Computed values

As measured, BP (F-43m) has a smallest direct gap of 4.25 eV (film, photo- and electroreflectance). According to GW (G0W0 from PBE), zinc blende boron phosphide has a calculated smallest direct gap of 4.312 eV. Measurements on Li (Im-3m) at ambient pressure find a volume of 21.61 Å³/atom (293 K, diffraction). At the PBEsol level, lithium in Im-3m (under 3 GPa) shows a volume of 17.0 Å³/atom.